First-principles data

Compound; Symmetry; System; Functional; Remark; Atomic volume [Å³/atom]; experiment
orthorhombic HfNbC₂; Pmmn; -; DFT-PBE; -; 11.9; -
1T-HfS2; P-3m1; -; PET-MAD-S 1.6+D3(BJ) (machine-learned potential); -; 22.4; -
rhombohedral ordered Mg₀.₅Zn₀.₅O; R3̄m; -; DFT-PBE; -; 9.9; -
B2 TiZn; Pm3̄m; -; DFT-PBE; -; 15.6; -
tetragonal Fe₄MnC₂As; I4/mcm; -; DFT-PBE; -; 9.9; -
orthorhombic ordered Cd₀.₅Zn₀.₅Sn₂O₅; Amm2; -; DFT-r2SCAN; -; 13.7; -
trigonal CoAgNi; P3m1; -1.5% uniaxial deformation along [0001]; DFT-PBEsol; doubtful; 12.6; -
hexagonal Ti (titanium); P6/mmm; at 8 GPa; rev-vdW-DF2; -; 15.8; Ti (P63/mmc) at ambient pressure: volume 17.64 Å³/atom (diffraction)
sulvanite-type Cu3TaS4; P-43m; -; PET-OMAD-S (machine-learned potential); -; 20.1; -
cubic Y₂CoTiO₆; Fm3̄m; -; PET-OMat-S (machine-learned potential); -; 11.5; -
monoclinic PtNi₃GeSi₃; Pm; -; PET-MAD-S 1.6 (machine-learned potential); -; 13.1; -
tetragonal MnFeNi₆; P4/mmm; -0.8% uniaxial deformation along [001]; DFT-PBE; -; 11.2; -